First-principles data

Within r2SCAN meta-GGA, α-zirconium is found to have a cell volume per atom of 24 A^3/atom. Experimentally, it has a volume of 23.28 Å³/atom (diffraction).